W2Co2NiRh (space group C2), -0.8% biaxial strain in the (001) plane; r2SCAN; atomic volume: 12.5 Å³ per atom
hexagonal CsHfI3 (space group P63/mmc); MACE-MPA-0 (machine-learned potential); atomic volume: 41.9 Å³ per atom
triclinic C16H10ZnN4O2 (space group P-1); r2SCAN+D3(BJ); atomic volume: 9.7 Å³ per atom
monoclinic Zr2Ta2C3 (space group C2/m); PBEsol; atomic volume: 13.4 Å³ per atom
Mg2ZrNi4Ge (space group P4/mmm); MACE-MPA-0 (machine-learned potential); atomic volume: 14.2 Å³ per atom
monoclinic AlNi (space group C2/m), +3% biaxial strain in the (001) plane; PBEsol; atomic volume: 13.1 Å³ per atom; vs lab value: unstrained AlNi (Pm-3m): volume = 11.96 Å³/atom (diffraction)
orthorhombic Sc4CoCu3 (space group Pmm2); PBEsol; atomic volume: 16.7 Å³ per atom
ZrNb2Si2C5 (space group P3m1); r2SCAN; atomic volume: 13.1 Å³ per atom